Calculated properties

Calculations on C11b molybdenum digermanide (+1.6% [001] uniaxial strain) with r2SCAN meta-GGA yield an avg. transverse strain εT of -0.303 %.
With DFT (PBEsol), we obtain for BaSrScSbO6 [Cm, no. 8] (remark: doubtful: the cell and its end members may not have kept one structure) a formation energy referenced to the C2/m phases of Sr2ScSbO6 and Ba2ScSbO6 of 10.75 meV/atom.
Calculations on barium aluminum tantalate (Ba2AlTaO6) [Fm-3m, no. 225] with MACE-MPA-0 (machine-learned potential) yield a Hill-averaged shear modulus GH of 93.41 GPa, a Hill Young's modulus EH of 234.6 GPa, a ν (Hill average) of 0.256, a vL (polycrystal) of 6.214 km s⁻¹, a speed of sound (shear waves, polycrystal) of 3.560 km s⁻¹ and a Debye temperature from elastic constants of 500.3 K.
Calculations on BaAg2Sn2 [I4/mmm, no. 139] with WC yield a calculated band gap of 0.00 eV.
With AM05, we obtain for In2ZrF6 [C2/m, no. 12] (+1% [100] uniaxial strain) a calculated minimum direct energy gap of 3.260 eV.
With HISS, we obtain for stannite CZTSe (-2.4% [110] uniaxial strain) a V/N of 22.8 Å3/atom. In experiments on unstrained Cu2ZnSnSe4 (I-42m), the volume is 22.93 Å³/atom (diffraction).
With r2SCAN meta-GGA, we obtain for AgCd2InSe4 [Cm, no. 8] a formation energy per atom of -0.63 eV atom⁻¹.
Calculations on GaAl6Sb4As3 [R3m] with SevenNet-0 (machine-learned potential) yield a bulk elastic modulus of 53 GPa.
Calculations on Rh4Bi4Se3S [R3, no. 146] (+1.6% axial strain along [11-20] at fixed cross-section) with r2SCAN meta-GGA (remark: without LO-TO splitting) yield a highest Γ-point phonon frequency of 286 cm^-1.
Calculations on ZrAgAl [Amm2, no. 38] with HSE12s yield a D(E) averaged from about 0.4 eV below to about 0.4 eV above EF of 0.526 states/eV per atom.
Calculations on Mn6N [P-31m, no. 162] (+0.8% isotropic strain within the (0001) plane) with SevenNet-l3i5 (machine-learned potential) yield a frequency of the lowest Γ-point optical mode (negative values denote imaginary frequencies) of 84.27 cm^-1.
With r2SCAN meta-GGA, we obtain for TaNiB [Cmcm] a formation energy per atom of -0.64 eV atom⁻¹.
Calculations on Sc2SeS2 [Fdd2] with r2SCAN meta-GGA yield a vL (polycrystal) of 5.637 km s⁻¹, a speed of sound (shear waves, polycrystal) of 3.367 km s⁻¹ and a Debye temperature from elastic constants of 394.4 K.
With r2SCAN meta-GGA, we obtain for CuInZrSe3 [P21/m, no. 11] a V/N of 24.5 Å3/atom.
With r²SCAN+SOC, we obtain for Zr5Zn [P4/mmm] a D(E) averaged from about 0.2 eV below to about 0.2 eV above EF of 1.232 states/eV per atom.
Calculations on Fe2CoMn3 [P2/m, no. 10] with PET-OMat-S (machine-learned potential) (remark: not the ground state; without LO-TO splitting) yield a highest Γ-point phonon frequency of 259 cm^-1.